cubic tungsten trioxide in Pm-3m, -1.6% [001] uniaxial strain / LDA / E_strain: 8.416 meV atom⁻¹ / stress along the uniaxial loading direction (positive for tension): -11.86 GPa
rock-salt TiC in Fm-3m / GGA-PBEsol / density of electronic states g(E) within roughly 0.2 eV on either side of the Fermi level: 0.150 states/eV per atom / ħω_p (directional average): 3.585 eV / orientationally averaged ρλ figure of merit: 23.60 10⁻¹⁶ Ω m² / Fermi velocity averaged over the Fermi surface: 5.643 10⁵ m/s
tetragonal TiNb2MoCo8 in P-4m2, +2% biaxial strain parallel to (100), zero out-of-plane strain / GGA-PBE / mean NN distance: 2.502 Å / shortest center-to-vertex distance in the Nb coordination polyhedron: 2.743 Å / maximum first-shell bond length around niobium: 2.990 Å
orthorhombic Ir5Co3Al8 in Amm2 / SevenNet-0 (machine-learned potential) / mean atomic volume: 12.9 A^3/atom
monoclinic Cu3In2AlO6 in C2/m, biaxial ε_∥ = +2%, (001) plane / GGA-PBE / conduction-band effective mass: 0.50 mₑ
orthorhombic Ba3ZrRuSnO9 in Amm2 / GGA-PBEsol / density of electronic states g(E) within roughly 0.4 eV on either side of the Fermi level: 0.220 states/eV per atom / spin polarisation of the electronic states near the Fermi level: -43.55 % / largest on-site spin moment: 1.396 μ_B
monoclinic Mg2GeSiN4 in P21, biaxial ε_∥ = +0.5%, (010) plane / PW91 / calculated band gap E_g: 3.44 eV
Zn5SSe4 in R3m, +0.5% biaxial strain in the (0001) plane / Stillinger-Weber (force field) / E_strain: 0.407 meV atom⁻¹ / half-trace of the in-plane stress tensor (compression negative): 0.586 GPa
ThPd2Si2 in I4/mmm, +2.4% biaxial strain in the (001) plane, other dimensions held / LAK / density of electronic states g(E) within roughly 0.2 eV on either side of the Fermi level: 0.423 states/eV per atom
hexagonal barium titanate, +1% [1-100] uniaxial strain / GGA-PBE / lowest optical phonon frequency at Γ (imaginary shown as negative): -172.8 cm^-1
gamma-magnesium orthogermanate / rigid-ion Morse (force field) / mean atomic volume: 10.4 A^3/atom [experiment: volume 10.01 Å³/atom (diffraction)]
CsCl-type MnPd, -1% [001] uniaxial strain / GGA-PBEsol / largest on-site spin moment: 3.784 μ_B / E_strain: -1.205 meV atom⁻¹ / stress along the uniaxial loading direction (positive for tension): 2.000 GPa [experiment: unstrained MnPd (CuAuI type, P4/mmm): ordered moment 4.4 μB (for Mn, 298 K, neutron diffraction)]